Computed values

1. InAl$_{4}$Sb$_{5}$ [Cm], neutral $\mathrm{v_{Al}}$ center (site 2 of 4), 30-atom supercell: revPBE (remark: doubtful: the moment doesn't fit the electron count, so bands are partly filled on this k-mesh) net spin moment of the cell 0.871 μB, largest spin moment on one atom 0.087 μB
2. Mg3Zn3Te5Se [P31m]: PET-OMat-S+D3(BJ) (machine-learned potential) formation energy -0.61 eV per atom
3. BiCrO$_{3}$ [R32], neutral $\mathrm{v_{Bi}}$ center, 30-atom supercell: LAK net spin moment of the cell 15 μB, largest spin moment on one atom 2.916 μB
4. Ge4Te3Se, sheet: DFT-PBEsol ionization energy 4.37 eV
5. BiTeI [P63mc], sheet, 1 layer: r²SCAN+D3(BJ) electron effective mass 0.21 electron masses
6. HfTiS$_{4}$ [P-3m1], $\mathrm{Sn_{Ti}}$ center, 1 in every 4 substituted: DFT-PBEsol (remark: doubtful: it includes the strain energy of another functional's geometry) substitution energy 3.56 eV
7. alpha-SnO, two-dimensional crystal, 4L: PBE+D3 calculated band gap 0.24 eV; vs measured: SnO (P4/nmm): optical gap 4.2 eV (nanostructure, 1 layer, electron energy-loss onset)
8. TaNbW$_{6}$Si$_{6}$Ge$_{2}$ [Fmm2]: DFT-PBE (remark: doubtful: it includes the strain energy of another functional's geometry) formation energy 0.09 eV per atom
9. GaInO$_{3}$ [R3c], (11-20)-oriented surface, 5.3 Å thick film: DFT-PBEsol electron affinity 5.42 eV
10. MgGeO3 [C2/m]: MACE-MPA-0 (machine-learned potential) formation energy -2.30 eV per atom; vs measured: MgGeO3 (phase not stated): formation enthalpy -1208.3 kJ/mol (298 K)
11. PtInGa [F-43m]: revPBE (remark: doubtful: it includes the strain energy of another functional's geometry) formation energy -0.38 eV per atom
12. matlockite PbFCl [P4/nmm], (100)-oriented surface, 10.0 Å thick film: DFT-PBE electron affinity 3.00 eV